Calculated properties

Q: What does r2SCAN+rVV10 give for Rb3Au4 [Cmcm, orthorhombic]?
A: The energy of formation is -0.27 eV/atom.

Q: What does r²SCAN give for YGa2 [P6/mmm, hexagonal]?
A: The energy of formation is -0.78 eV/atom.
Experimentally, it has a formation enthalpy of -204 kJ/mol (give or take 0.024, by direct synthesis calorimetry).